First-principles data

Formula & Space group & System & Method & Remark & V/N [Å^3/atom] & measured \\
\hline
Al$_{5}$AsSb$_{4}$ & Imm2 & under 2 GPa pressure & DFT-r2SCAN & - & 27.2 & - \\
ZrRh$_{2}$Cu & Fm$\bar{3}$m & - & SevenNet-l3i5 (machine-learned potential) & - & 15.5 & - \\
GaAl$_{4}$Sb$_{5}$ & I$\bar{4}$m2 & - & DFT-r2SCAN & - & 29.4 & - \\
MgCd$_{3}$Te$_{4}$ & P$\bar{4}$3m & - & AM05 & - & 34.4 & - \\
W$_{2}$IrPt & I4/mmm & - & DFT-r2SCAN & - & 15.0 & - \\
LaOF & F$\bar{4}$3m & - & DFT-PBEsol & - & 15.4 & LaOF (R-3m): volume 15.96 Å³/atom (diffraction) \\
Ba$_{3}$ZrTi$_{2}$O$_{9}$ & P$\bar{3}$m1 & - & SevenNet-0 (machine-learned potential) & - & 13.8 & - \\
CoCu$_2$O$_4$Sr & P4/mmm & - & DFT-r2SCAN & doubtful: the cell isn't fully relaxed & 13.2 & - \\